{"compound": "orthorhombic Al3Ga4P2As5", "space_group": "Imm2, No. 44", "system": "at 1 GPa", "method": "HSE06", "calculated energy band gap [eV]": 2.08}
{"compound": "tetragonal WGd2O6", "space_group": "I-42m, No. 121", "method": "MVS", "calculated energy band gap [eV]": 4.42}
{"compound": "stibnite-type Bi2S3", "method": "PBEsol+D3", "calculated energy band gap [eV]": 1.24, "lab value": "band gap = 1.3 eV (orthorhombic)"}
{"compound": "InN", "system": "+3% shear strain between [11-20] and [1-100]", "method": "PBE0", "calculated energy band gap [eV]": 1.31, "lab value": "unstrained InN (wurtzite, P63mc): band gap = 0.7 eV (298 K, approximate)"}
{"compound": "trigonal Ba2H3Br", "space_group": "P-3m1, No. 164", "method": "SCAN0", "calculated energy band gap [eV]": 4.04}
{"compound": "NaNiO2", "space_group": "P2/c", "system": "on the lattice of NaMnO2", "method": "PBEsol+DMFT", "calculated energy band gap [eV]": 0.71}
{"compound": "trigonal ZnMg3S2Se2", "space_group": "P3m1, No. 156", "system": "on the lattice of Cd3ZnS2Se2", "method": "LAK", "calculated energy band gap [eV]": 2.49}
{"compound": "skippenite (Bi2Se2Te)", "space_group": "R-3m, No. 166", "system": "+4.5% biaxial strain in the (11-20) plane", "method": "r2SCAN+D3(BJ)", "calculated energy band gap [eV]": 0.93, "lab value": "unstrained Bi2Se2Te (alloy, R-3m): band gap = 0.25 eV (ARPES at 10-80 K)"}
{"compound": "monoclinic Zn2Cu9", "space_group": "C2/m, No. 12", "method": "vdW-DF3-opt2", "calculated energy band gap [eV]": 0.00}
{"compound": "trigonal BaMg2AsBi", "space_group": "P3m1, No. 156", "method": "HSE12", "calculated energy band gap [eV]": 1.32}
{"compound": "Na2FeC5N6H4O3", "space_group": "Pnnm", "system": "-3% biaxial strain in the (001) plane, other dimensions held", "method": "HSE06", "calculated energy band gap [eV]": 4.03, "lab value": "unstrained Na2FeC5N6H4O3 (Pnnm): optical gap = 2.45 eV (single crystal, along a, 100 K, polarized absorption)"}
{"compound": "cubic PbRhZrLi", "space_group": "F-43m, No. 216", "method": "DD-RSH-CAM", "calculated energy band gap [eV]": 1.42}
{"compound": "Y2C electride", "space_group": "R-3m, No. 166", "system": "+3.38% shear strain between [11-20] and [0001]", "method": "r2SCAN", "calculated energy band gap [eV]": 0.00, "lab value": "unstrained Y2C (R-3m): band gap = 0 eV (metallic, no gap)"}
{"compound": "tetragonal AuMo2", "space_group": "I4/mmm, No. 139", "system": "at 20 GPa", "method": "HSE06", "calculated energy band gap [eV]": 0.00}
{"compound": "trigonal Zn2Au7", "space_group": "P-31m, No. 162", "system": "on the lattice of Au7Ni2", "method": "HSE06", "calculated energy band gap [eV]": 0.00}
{"compound": "tetragonal Nb5Si3", "space_group": "I4/mcm, No. 140", "system": "+3% uniaxial strain along [100]", "method": "HISS", "calculated energy band gap [eV]": 0.00, "lab value": "unstrained Nb5Si3 (I4/mcm): band gap = 0 eV (metallic, no gap)"}
{"compound": "A7 P", "space_group": "R-3m", "system": "-1% biaxial strain in the (0001) plane", "method": "HSE12s", "calculated energy band gap [eV]": 0.00, "lab value": "unstrained P (black phosphorus): band gap = 0.3 eV (layered)"}
{"compound": "tetragonal Ni6TiAs", "space_group": "P4/mmm, No. 123", "method": "PBEsol+DMFT", "calculated energy band gap [eV]": 0.00}
{"compound": "rhombohedral InPd4Mn2As", "space_group": "R-3m, No. 166", "system": "on the lattice of Mn2Pd4InSb", "method": "PBEsol", "calculated energy band gap [eV]": 0.00}
{"compound": "rhombohedral SnZnCl6", "space_group": "R-3, No. 148", "system": "-1.5% biaxial strain in the (0001) plane", "method": "GLLB-SC", "calculated energy band gap [eV]": 3.71}
{"compound": "rhombohedral CsClF6", "space_group": "R-3, No. 148", "method": "HSE06", "calculated energy band gap [eV]": 4.76}
{"compound": "orthorhombic GaAlTa4", "space_group": "Cmmm, No. 65", "method": "LDA", "calculated energy band gap [eV]": 0.00}
{"compound": "AgGaTeS", "space_group": "I212121", "method": "LDA", "calculated energy band gap [eV]": 0.41}
{"compound": "antiperovskite InSc3N", "space_group": "Pm-3m, No. 221", "system": "+2.4% biaxial strain in the (111) plane", "method": "PBEsol", "calculated energy band gap [eV]": 0.00}
{"compound": "trigonal Ho2CN2O2", "space_group": "P-3m1, No. 164", "system": "at 10 GPa", "method": "CAM-B3LYP", "calculated energy band gap [eV]": 8.07}
{"compound": "triclinic C26H17F2NO4", "space_group": "P-1, No. 2", "method": "HSE06+D3(BJ)", "calculated energy band gap [eV]": 3.75}
{"compound": "monoclinic GaIn5As2Sb4", "space_group": "Pm, No. 6", "system": "-0.5% uniaxial strain along [010]", "method": "r2SCAN", "calculated energy band gap [eV]": 0.00}
{"compound": "triclinic MnMg2As2O8", "space_group": "P-1, No. 2", "method": "HSE06", "calculated energy band gap [eV]": 3.15}
{"compound": "tetragonal ScCs2Br5", "space_group": "P4/mmm, No. 123", "method": "r2SCAN", "calculated energy band gap [eV]": 3.14}
{"compound": "rhombohedral ScY3O6", "space_group": "R-3, No. 148", "system": "+3% uniaxial strain along [0001]", "method": "PBEsol", "calculated energy band gap [eV]": 4.40}
{"compound": "hexagonal PbMn3Ge2", "space_group": "P6/mmm, No. 191", "method": "HSE03", "calculated energy band gap [eV]": 0.00}
{"compound": "monoclinic Ni2W", "space_group": "C2/m, No. 12", "method": "HISS", "calculated energy band gap [eV]": 0.00}